First-principles data

## Sr₂ZrRuO₆ (space group #87), under biaxial strain of -0.8% in the (100) plane
PBEsol results
calculated electronic band gap: 0.00 eV

## InGaAlP₃ (space group #156)
GW (G₀W₀@LDA) results
calculated electronic band gap: 1.82 eV

## GeIn₂S₂Te₂, sheet
rSCAN results
calculated electronic band gap: 0.00 eV

## HfNiZn5 (space group P4/mmm)
PBEsol results
calculated electronic band gap: 0.00 eV

## W₃S₄Se₂, sheet, -1.5% uniaxial strain along the shortest lattice vector
PBE results
calculated electronic band gap: 1.86 eV

## 4H-tin diselenide
HSEsol results
calculated electronic band gap: 0.72 eV
lab value: SnSe2 (P-3m1): band gap 1.23 eV (piezoreflectance and absorption)

## GaIn2BN4 (space group Pm)
HSEsol results
calculated electronic band gap: 1.79 eV

## InAlAsP (space group P3m1)
HSE06 results
calculated electronic band gap: 1.85 eV

## zinc metatitanate (ZnTiO₃) (space group #148), constrained to the CdTiO₃ lattice
HSE06 results
calculated electronic band gap: 4.68 eV
lab value: unstrained ZnTiO3 (R-3): band gap 3.06 eV

## GaAl₃N₄ (space group #6)
HSE06@PBE results
calculated electronic band gap: 4.90 eV
lab value: Al0.75Ga0.25N (alloy, wurtzite, P63mc): band gap 5.25 eV (film, 300 K, deep-UV photoluminescence)

## La₄Y₂O₉ (space group #12), under biaxial strain of -2.25% in the (100) plane, other dimensions fixed
r²SCAN results
calculated electronic band gap: 4.24 eV

## n = 2 Ruddlesden–Popper Sr₃Ti₂O₇
HSE06 results
calculated electronic band gap: 3.36 eV
lab value: band gap 3.2 eV (layered perovskite)

## ZrVSe₄ (space group #7), under biaxial strain of -2.4% in the (001) plane
HSE06 results
calculated electronic band gap: 0.00 eV

## WTi₂SnS₈ (space group #12), +2% uniaxial deformation along [001], cell otherwise fixed
MS2 results
calculated electronic band gap: 0.00 eV

## Hf₄Ti₂CN₅ (space group #164)
r²SCAN results
calculated electronic band gap: 0.00 eV

## WMoO₆ (space group #25), under biaxial strain of +1.5% in the (010) plane
r²SCAN results
calculated electronic band gap: 0.36 eV

## Cs₂SnCdI₆ (space group #83), under biaxial strain of +0.75% in the (100) plane
PBEsol results
calculated electronic band gap: 0.69 eV

## hafnium titanate (HfTiO₄) (space group #8), under biaxial strain of +3% in the (010) plane, other dimensions fixed
LDA results
calculated electronic band gap: 2.86 eV
lab value: HfTiO4 (orthorhombic, Pbcn): optical gap 3.42 eV (film, annealed, indirect allowed transition, XPS Hf:Ti 0.38:0.62, optical absorption)

## Pb₃Ti₂O₇ (space group #139), constrained to the Pb₃Zr₂O₇ lattice
HSE03 results
calculated electronic band gap: 2.90 eV

## VHfS₂Se₂, sheet, +1.5% in-plane biaxial strain
PBE results
calculated electronic band gap: 0.00 eV

## Al₅GaN₆ (space group #157), -4.5% uniaxial deformation along [0001], cell otherwise fixed
HSE06@PBE results
calculated electronic band gap: 5.29 eV

## ZnSnO3 (space group C2/m), +4.5% uniaxial strain along [001], other dimensions held
HSE06@PBE results
calculated electronic band gap: 2.24 eV
lab value: unstrained ZnSnO3 (R-3): band gap 3.7 eV (powder, optical absorption)

## lanthanum scandate (LaScO₃) (space group #167), constrained to the LaAlO₃ lattice
HSE06 results
calculated electronic band gap: 6.22 eV
lab value: unstrained LaScO3 (Pnma): band gap 6.0 eV (onset of optical conductivity)

## IrCoNi₂Si₄ (space group #6), under biaxial strain of +2.4% in the (001) plane
PBEsol results
calculated electronic band gap: 0.00 eV